ZnN4H8Te (P21): theory against experiment

Volume. Calculations give 10.33 Å³/atom with r2SCAN+rVV10. Measurements give 10.78 Å³/atom (293 K, diffraction).